Calculated properties

NaWO2N (space group P4mm) | r2SCAN | enthalpy of formation: -1.69 eV atom⁻¹
CaZn₂N₂ (space group P3̄m1) | r2SCAN | largest principal effective mass of holes: 1.55 mₑ | energy separation between the highest and second-highest valence bands at the VBM k-point: 0.00 eV | smallest direct gap between the first and second conduction bands near the band edge: 2.47 eV | minimum splitting between the top two valence bands near the VBM: 0.00 eV | abs(E_c↑ − E_c↓): 0.00 eV | abs(E_v↑ − E_v↓): 0.00 eV
sodium beta-alumina (NaAl₁₁O₁₇) | HSE06 | computed E_g: 6.47 eV [experiment: band gap = 6.0 eV (β-alumina)]
ZrVP (space group I4/mmm) | r2SCAN, for the best-conducting or the mean polarisation | ħω_p of the lowest plasmon (most conductive polarisation or polarisation average): 19.87 eV
yttrium oxide bromide (space group P4/nmm) | r2SCAN+rVV10 | largest principal effective mass of holes: 2.28 mₑ | energy separation between the highest and second-highest valence bands at the VBM k-point: 0.12 eV | minimum energy separation to the next conduction band for states near the CBM: 0.33 eV | minimum splitting between the top two valence bands near the VBM: 0.06 eV | abs(E_c↑ − E_c↓): 0.00 eV | abs(E_v↑ − E_v↓): 0.00 eV
Au₄Zn₃Al₅ (space group P4̄2m) | r2SCAN, from the optical spectrum | intraband plasma energy ħω_p: 7.14 eV
h-BN (space group P63/mmc) | optB86b-vdW | density ρ: 2.31 g/cm^3 [experiment: density = 2.18 g/cm³ (hexagonal (h-BN))]
YAsS (space group P4/nmm) | r2SCAN, for the best-conducting or the mean polarisation | ħω_p of the lowest plasmon (most conductive polarisation or polarisation average): 18.26 eV
CaPdTl (space group P6̄2m) | PBEsol, Reuss's bound at 300 K | Reuss-averaged bulk modulus at 300 K (PBEsol): 57 GPa
Li2BeSi (space group R-3m) | PBEsol | enthalpy of formation: -0.16 eV atom⁻¹
AgAuI2 (space group P-4m2) | r2SCAN | enthalpy of formation: -0.10 eV atom⁻¹
Ca2MgSi2O7 (space group P-421m) | r2SCAN | total magnetic moment per atom: 0.00 μB/atom
NaBe₄P₃ (space group Cmcm) | r2SCAN+rVV10 (remark: without LO-TO splitting) | highest phonon wavenumber at q = 0 (without LO–TO splitting): 629 cm-1
Li₂PdPt (space group P3̄m1) | r2SCAN | room-temperature resistivity: 4.2 uOhm cm
ZrSnSe₂S₂ (space group P3̄m1) | r2SCAN+rVV10 | V/N: 24.6 A^3/atom
CaCu₄Zn₂ (space group I4/mmm) | r2SCAN | α_sol (flat surface): 26 % | −Re(ε)/Im(ε) at a wavelength of 800 nm: 1.07 | reflectance at 800 nm: 79 % | daylight transmittance at a film thickness of 10 nm: 36 % | difference in %R between polarizations (λ = 800 nm): 10 points | middle principal plasma frequency normalised by the highest: 1
Pb₄Al₂O₇ (space group P3̄m1) | DD-r2SCANH with spin-orbit coupling | smallest vertical gap relative to the band gap E_g, both from DD-r2SCANH: 0.31 eV
Al₄CO₃S (space group Cmc2₁) | PBEsol, at 300 K with vibrations | atomic volume at 300 K with phonon contributions (PBEsol): 13.63 A^3/atom
SrCuSeF (space group P4/nmm) | HSE06 | computed smallest valence-to-conduction band separation at the same k-point: 2.49 eV [experiment: SrCuSeF (P4/nmm): optical gap = 2.8 eV (at an unstated temperature, by optical transmission, on a film)]
ordered AgHg₀.₅Zn₀.₅ (space group P4/mmm) | isotropic Eliashberg theory in PBEsol | isotropic Migdal–Eliashberg critical temperature: 0.1 K
Bi₂SnSe₄ (space group R3m) | r2SCAN+rVV10 | enthalpy of formation: -0.41 eV atom⁻¹
TaNi₄ (space group I4/m) | PBE | enthalpy of formation: -0.26 eV atom⁻¹
Hg₃TeF₆ (space group P1) | rev-vdW-DF2 | V/N: 20.2 A^3/atom
Cs₂GeBr₆ (space group Fm3̄m) | r2SCAN+rVV10 | dn_avg/dP: 72.15 10⁻³ per GPa | largest stress-optical coefficient: 39.9 per TPa | maximum M_2 (longitudinal acoustic mode): 143.11 10⁻¹⁵ s³/kg | Brillouin figure (n⁷p²/ρv)_max: 823 10⁻⁹ m² s/kg